Crystal	Symmetry	Case	Functional	Remark	Result	measured
V<sub>7</sub>Ir	I4/mmm, no. 139	-	PET-OMat-S (machine-learned potential)	-	energy of formation -0.28 eV/atom	-
Cd<sub>3</sub>ZnSe<sub>3</sub>Te	P3m1, no. 156	-	HSE	-	calculated smallest direct gap 1.441 eV	-
TiNbGaAl	Pmmm, no. 47	-	GGA-PBEsol	-	lowest optical phonon at the zone centre (negative if imaginary) 169.2 cm⁻¹	-
BaScPd<sub>2</sub>Ga<sub>2</sub>	P-3m1, no. 164	-	HSE	-	density of states within about 0.2 eV of the Fermi level 0.593 states/eV per atom; shear modulus (Hill average) 10.52 GPa; Young's modulus (Hill average) 29.91 GPa; elastic constant C11 113.2 GPa; elastic constant C12 65.23 GPa; elastic constant C13 38.17 GPa	-
TaNiRhZn	I-4m2	on the lattice of TaIrRhZn	r²SCAN	-	density of states within about 0.2 eV of the Fermi level 0.700 states/eV per atom; mean Fermi velocity 2.269 10⁵ m/s; largest spin moment on one atom 0.029 μB; Drude plasma energy (along c) 2.911 eV; resistivity times mean free path, ρλ (along c) 18.43 10⁻¹⁶ Ω m²	-
AuGa<sub>4</sub>AlSb<sub>6</sub>	P3m1, no. 156	-	GGA-PBEsol	without LO-TO splitting	top optical phonon 310 cm-1	-
Sc<sub>2</sub>Pt<sub>2</sub>Ni<sub>2</sub>ZnIn	P-4m2, no. 115	-	MACE-MPA-0 (machine-learned potential)	-	elastic Debye temperature 223.7 K	-
In<sub>2</sub>Al<sub>2</sub>PSb<sub>3</sub>	P-4m2, no. 115	-	PET-OMAD-S (machine-learned potential)	-	lowest optical phonon at the zone centre (negative if imaginary) 46.81 cm⁻¹	-
CuAg2SnTe4	I-42m	-	GGA-PBEsol	-	energy of formation -0.06 eV/atom	-
ScSb<sub>2</sub>Se<sub>2</sub>S<sub>2</sub>Br	C2/m, no. 12	-2% uniaxial strain along [010]	HSE06+D3(BJ)	-	lowest optical phonon at the zone centre (negative if imaginary) 54.61 cm⁻¹	-
Te<sub>2</sub>Se	P6<sub>3</sub>mc, no. 186	-	LDA	-	calculated smallest direct gap 0.330 eV	-
TiPtS<sub>2</sub>Se<sub>2</sub>	P3m1, no. 156	-	optB88-vdW	without LO-TO splitting	top optical phonon 327 cm-1	-
YRh<sub>2</sub>NiB	P4/mmm, no. 123	-	BLYP	-	calculated band gap 0.00 eV	-
PtSnO	P3m1, no. 156	-	LDA	-	calculated band gap 0.00 eV	-
W5Au	Cmmm	-	LDA (VWN)	-	density of states within about 0.2 eV of the Fermi level 0.588 states/eV per atom	-
BaSrTaNbO<sub>7</sub>	P1, no. 1	-	MACE-MPA-0+D3(BJ) (machine-learned potential)	doubtful: it relaxed to a cell whose proportions differ from the given one's by over 8%	volume 19.4 Å³/atom	-
MnCd<sub>3</sub>Se<sub>4</sub>	P-42m, no. 111	-	AM05	-	largest spin moment on one atom 4.173 μB	-
Ca<sub>2</sub>TaNbO<sub>7</sub>	Cm, no. 8	-	GGA-PBEsol	-	energy of formation -3.02 eV/atom	-
AgInS<sub>2</sub>	Pmn2<sub>1</sub>, no. 31	-	LDA	doubtful: it includes the strain energy of another functional's geometry	energy of formation -0.40 eV/atom	-
PdAu<sub>3</sub>N	Pm-3m, no. 221	-	GGA-PBEsol	without LO-TO splitting	top optical phonon 513 cm-1	-
LaAgGa<sub>2</sub>Al	I-4m2, no. 119	-	GGA-PBEsol	-	resistivity times mean free path, ρλ (in the basal plane) 20.50 10⁻¹⁶ Ω m²; resistivity times mean free path, ρλ (along c) 30.74 10⁻¹⁶ Ω m²; Poisson's ratio (Hill average) 0.249; longitudinal speed of sound in a polycrystal 4.769 km/s; transverse speed of sound in a polycrystal 2.758 km/s; elastic Debye temperature 336.5 K	-
chalcopyrite AgAlSe<sub>2</sub>	-	at 1.5 GPa	HLE16	-	calculated smallest direct gap 2.572 eV	AgAlSe2 (chalcopyrite, I-42d) at ambient pressure: band gap 2.55 eV
RbBaSrO<sub>6</sub>Br	R3m, no. 160	-	GW (G0W0@PBE)	-	calculated band gap 3.23 eV	-
TiP-type ZrAs	-	-	SCAN+rVV10	-	volume 20.2 Å³/atom	volume 20.16 Å³/atom (diffraction)